DFT results

At the PBEsol level, Li8Se3O (space group Pm-3m) shows a bulk modulus B of 41 GPa. At the PBEsol level, purple plague (AuAl2) (space group Fm-3m) (-1% biaxial strain in the (001) plane) shows an intrinsic resistivity at 300 K of 5.8 uOhm cm. Measurements on unstrained AuAl2 (Fm-3m) find a resistivity of 8 μΩ cm. According to PET-OMAD-S (machine-learned potential), Sc2SN (space group P4/mmm) (remark: doubtful: the cell and its end members may not have kept one structure) has a ΔE_mix vs. Fm-3m ScS and Fm-3m ScN of 292.7 meV atom⁻¹. At the SCC-DFTB (tight binding) level, hcp Ag (pressurized to 1.5 GPa) shows a DOS within ~0.2 eV of E_F of 0.339 states/eV per atom and a mean magnitude of the group velocity on the Fermi surface of 11.51 10⁵ m/s. According to PBE, Li3AgBr4 (space group Pm-3m) has an electron effective mass m* of 0.26 mₑ. At the mBJ level, perovskite KMgH3 (-2.25% axial strain in the [111] direction) shows a theoretical band gap E_g of 4.97 eV. At the PBEsol level, MgZnSe2 (space group R-3m) shows an average volume per atom of 19.3 Å³ per atom. According to PBEsol, Sc2GaN3 (space group Immm) has a minimum optical phonon frequency ω_min at the Γ point (imaginary modes negative) of 104.7 cm^-1. At the HSE06@PBE level, hexagonal ZnS shows a theoretical band gap E_g of 3.49 eV. Measurements on ZnS (P63mc) find a band gap of 3.91 eV (2H, 2 K, gap at Gamma). At the r²SCAN level, NiAs-type SnCu (+1.2% isotropic strain within the (0001) plane) shows an average volume per atom of 18.9 Å³ per atom. Measurements on unstrained SnCu (P63/mmc) find a volume of 19.33 Å³/atom (diffraction). At the PBEsol level, TiMoN (space group I4_1md) shows a heat of formation of -0.96 eV per atom. At the PBEsol level, niningerite (MgS) (pressurized to 5 GPa) (remark: without LO-TO splitting) shows a top zone-centre optical mode of 283 cm^-1. Measurements on MgS (Fm-3m) at ambient pressure find a highest zone-centre phonon of 240 cm⁻¹ (infrared spectroscopy).